Si7C4Ge3 [No. 8], +3% uniaxial strain parallel to [001] | r2SCAN | calculated bandgap energy: 0.00 eV
indium gallium aluminum selenide InGa2AlSe6 [No. 146], -2% uniaxial strain parallel to [0001] | optB88-vdW | calculated bandgap energy: 0.00 eV
yttrium scandium indium nitride YSc2InN4 [No. 10] | WC+SOC | calculated bandgap energy: 0.76 eV
lead calcium hafnium oxide PbCaHf2O6 [No. 123], 1.5 GPa | PBE | calculated bandgap energy: 3.19 eV
Sn4S5Se3 [No. 8], Cm site ordering, fraction of unlike pairs = 50% | PBEsol0 | calculated bandgap energy: 2.15 eV [lab value: SnS1.25Se0.75 (alloy, P-3m1): optical gap 1.71 eV (300 K, piezoreflectance)]
Sb2AlAs3 [No. 119] | PBEsol+D3(BJ) | calculated bandgap energy: 0.00 eV
Rb3Y2P3 [R-3m] | revPBE | calculated bandgap energy: 0.00 eV
TaWN2 [Pmm2] | PBE | calculated bandgap energy: 0.00 eV
intermetallic Fe2CoCu [No. 10], (001) in-plane biaxial strain of +3.6%, no out-of-plane cell relaxation | LDA (VWN) | calculated bandgap energy: 0.00 eV
MgHg2SeTe2 [No. 156], sheared by +2.25% between the [0001] and [11-20] axes | r2SCAN | calculated bandgap energy: 0.00 eV
H2CdGeO4 [Pm] | HSE06@PBE | calculated bandgap energy: 3.07 eV
Sn3SiC4 [No. 215], (001) in-plane biaxial strain of +2.4%, no out-of-plane cell relaxation | optB86b-vdW | calculated bandgap energy: 1.28 eV